First-principles data

When tetragonal CrV₄CN₄ (space group I4mm) (lattice fixed to that of Ti₄CrCN₄) is calculated with PBEsol (remark: doubtful), the mean nearest-neighbor separation is 2.038 Å and the mean bond length between the V site and its 6 nearest neighbours is 2.104 Å. When tetragonal Pd₆FeMg (space group P4/mmm) (-1% (001) biaxial strain) is calculated with PBEsol, the lattice constant a is 3.827 Å, the lattice constant c is 7.815 Å, the mass density is 10.43 g/cm³, the mean nearest-neighbor separation is 2.693 Å, the shortest Pd–X distance (X in the first shell) is 2.688 Å and the longest Pd bond length in the first coordination shell is 2.782 Å. We ran MACE-MPA-0 (machine-learned potential) on orthorhombic GaNiTa (space group Cmcm) (-3% (010) biaxial strain) and found that its average volume per atom is 14 Å^3/atom. We ran GFN1-xTB (tight binding) on Pt7Cu (space group Fm-3m) (+1% uniaxial strain along [111]) and found that its energy relative to the unstrained structure is 0.148 meV per atom and its stress along the uniaxial loading direction (positive for tension) is 0.385 GPa. We ran HSE06 on GaAl4BP6 (space group Cm) (+1% uniaxial strain along [010]) and found that its theoretical minimum direct energy gap is 1.871 eV and its directional harmonic mean hole mass ⟨1/mh*⟩⁻¹ is 0.385 m_0. We ran rev-vdW-DF2 on monoclinic SiBiTe₃ (space group P2₁/m) and found that its heat of formation is 0.0 eV per atom. We ran DD-PBE0 on monoclinic C₅H₄O₃ (space group P2₁/c) (at 6 GPa) and found that its theoretical VBM–CBM gap is 5.6 eV. When monoclinic MoTa₂Te₆ (space group C2/m) is calculated with rev-vdW-DF2, the average volume per atom is 27 Å^3/atom. When MnPd2Sn (space group Fm-3m) is calculated with PBEsol, the elastic stiffness coefficient c12 is 149.5 GPa, the elastic stiffness coefficient c44 is 75.51 GPa, the highest spin moment of any atom is 3.846 Bohr magnetons and the Poisson's ratio from the Hill-averaged bulk and shear moduli is 0.408. When it is measured, the ordered moment is 4.23 μB (for Mn, magnetic and neutron diffraction study). We ran SCAN on tetragonal Cr₂YGe₂ (space group I4/mmm) and found that its magnetic moment per atom is 0.0 μB per atom. We ran WC on B1 indium mononitride (-1.6% (001) biaxial strain) and found that its D(E) averaged from about 0.2 eV below to about 0.2 eV above EF is 0.023 states/eV per atom, its energy relative to the unstrained structure is 6.696 meV per atom and its average of the two in-plane principal stresses (tension taken as positive) is -5.518 GPa. When orthorhombic AlScAgLiSe₄ (space group Ama2) is calculated with AK13, the me* is 0.60 m_0. We ran rVV10 on alpha-perfluoromethane (at 2 GPa) and found that its me* is 0.65 m_0. When MgZnSi (space group P63/mmc) is calculated with PET-OMat-S (machine-learned potential), the average volume per atom is 18 Å^3/atom. We ran HSE06 on keatite (silicon(IV) oxide) (uniaxial [110] strain of -4.5%, laterally clamped) and found that its theoretical minimum direct energy gap is 7.580 eV. Measurements on unstrained SiO2 (P42/mnm) find an optical gap of 8.75 eV (single crystal, 290 K, optical absorption threshold). We ran PET-MAD-S 1.6 (machine-learned potential) on hexagonal TiHfGe (space group P6̄2m) (uniaxially strained by +2% along [112̄0]) and found that its average volume per atom is 18 Å^3/atom.